DFT results

| Compound | Symmetry | Case | experiment | Theory | Remark | Result |
|---|---|---|---|---|---|---|
| orthorhombic Hf₃SiO₈ | Cmmm | - | - | DFT (PBEsol) | - | formation energy per atom -3.33 eV/atom |
| tetragonal PdAuPb₄ | I422 | +2.4% biaxial strain in the (001) plane, other dimensions held | - | r2SCAN meta-GGA | - | mean nearest-neighbour (NN) spacing 3.054 Å; shortest bond length from Pd to its first coordination sphere 2.942 Å; longest Pd–neighbour distance in the first coordination sphere 3.110 Å |
| orthorhombic Ge₃Si₁₁ | Imm2 | - | - | DFT (PBEsol) | - | longest Si–neighbour distance in the first coordination sphere 2.391 Å |
| tetragonal CaPbZrHfO₆ | I4̄ | - | - | DFT (PBEsol) | doubtful | m_e* 0.45 m₀ |
| monoclinic calcium tellurite | P2₁/m | - | CaTeO3 (P-1): volume 16.41 Å³/atom (200 K, diffraction) | DFT (PBEsol) | - | volume per atom 15.2 Å^3/atom |
| monoclinic Ga₃AlB₂N₆ | Cm | at 2.5 GPa | - | rev-vdW-DF2 | - | calculated band-gap energy 1.56 eV |
| BaLaGaO4 | I4mm | - | - | MACE-MPA-0+D3(BJ) (machine-learned potential) | - | incompressibility 132 GPa |
| tetragonal LaScNb₂O₈ | I4̄ | - | - | MACE-MPA-0 (machine-learned potential) | - | volume per atom 13.0 Å^3/atom |
| tetragonal Ni₁₁Ge₂Te₄ | P4mm | at 4 GPa | - | rVV10 | - | lattice constant a 3.706 Å; lattice parameter c 18.84 Å; D_calc 8.348 g/cm3; mean nearest-neighbour (NN) spacing 2.514 Å; shortest bond length from Ni to its first coordination sphere 2.502 Å; longest Ni–neighbour distance in the first coordination sphere 2.671 Å |
| cubic Mn₃Al | Fm3̄m | - | - | WC | not the ground state | DOS within ~0.2 eV of E_F 1.399 states/eV per atom; Fermi-surface average of v_F 1.598 10⁵ m/s; spin polarization near the Fermi level 26.45 %; largest atomic spin magnetic moment 0.852 μ_B |
| MnBi2S4 | - | sheet | - | HSEsol | - | calculated band-gap energy 1.70 eV |
| monoclinic Ge₇C | C2/m | - | - | GFN1-xTB (tight binding) | - | polycrystalline shear wave velocity 2.706 km s⁻¹; Debye temperature derived from elastic moduli 325.1 K |
| tetragonal Li₂BiAsO₆ | P4/m | - | - | MACE-MPA-0 (machine-learned potential) | - | G_H 49.31 GPa; VRH Young's modulus 129.7 GPa; single-crystal elastic constant C11 173.5 GPa; single-crystal elastic constant C12 127.7 GPa; single-crystal elastic constant C13 48.22 GPa; single-crystal elastic constant C33 259.3 GPa |
| LuSbP | C2 | - | - | DFT (PBEsol) | - | D_calc 8.293 g/cm3; mean nearest-neighbour (NN) spacing 2.695 Å; lattice constant a 5.604 Å; unit-cell edge length b 5.478 Å; lattice parameter c 17.10 Å; β angle of the conventional unit cell 90.51 degrees |
| tetragonal La₂RuAlO₆ | P4/mmm | - | - | MACE-MPA-0 (machine-learned potential) | without LO-TO splitting | highest phonon wavenumber at q = 0 (without LO–TO splitting) 727 cm^-1 |
| Sn2GeSi | Pmm2 | - | - | PET-MAD-S 1.6 (machine-learned potential) | - | softest optical mode frequency at q = 0 (negative if unstable) 66.17 cm^-1 |
| orthorhombic MgAgCu | Imma | -1% uniaxial strain along [010] | - | DFT (PBEsol) | - | lattice constant a 4.978 Å; unit-cell edge length b 5.403 Å; lattice parameter c 7.261 Å; D_calc 6.657 g/cm3; mean nearest-neighbour (NN) spacing 2.676 Å; shortest bond length from Ag to its first coordination sphere 2.582 Å |
| tetragonal ordered Sn₀.₂Si₀.₃Ge₀.₅ | I4̄m2 | -1.2% biaxial strain in the (001) plane | - | DFT (PBEsol) | - | lattice constant a 4.022 Å; lattice parameter c 29.13 Å; D_calc 4.827 g/cm3; mean nearest-neighbour (NN) spacing 2.450 Å; shortest bond length from Si to its first coordination sphere 2.414 Å; longest Si–neighbour distance in the first coordination sphere 2.425 Å |
| orthorhombic WMo₂N₃ | Cmc2₁ | at 2.5 GPa | - | r2SCAN meta-GGA | - | lattice constant a 2.837 Å; unit-cell edge length b 14.78 Å; lattice parameter c 5.711 Å; D_calc 11.59 g/cm3; mean nearest-neighbour (NN) spacing 2.162 Å; shortest bond length from N to its first coordination sphere 2.149 Å |
| monoclinic Ni₅Ge₃ | C2/c | - | - | TPSS | - | volume per atom 12.1 Å^3/atom |
| rhombohedral Mn₂RuNbO₆ | R3 | - | - | PW91 | not the ground state | DOS within ~0.2 eV of E_F 0.368 states/eV per atom; spin polarization near the Fermi level 99.87 %; largest atomic spin magnetic moment 4.167 μ_B |
| rhombohedral ordered AlAs₀.₅Sb₀.₅ | R3m | +1.5% biaxial strain in the (0001) plane, other dimensions held | - | PBE+D3(BJ) | - | softest optical mode frequency at q = 0 (negative if unstable) 60.49 cm^-1 |
| orthorhombic H₂MnFeO₄ | Pmc2₁ | -0.5% uniaxial strain along [010] | - | PET-OMat-S (machine-learned potential) | - | ΔE vs. the undeformed cell 0.100 meV/atom; uniaxial stress σ (positive in tension) -0.684 GPa |
| cadmium iodide | - | sheet | - | DFT (PBE) | - | calculated band-gap energy 2.51 eV |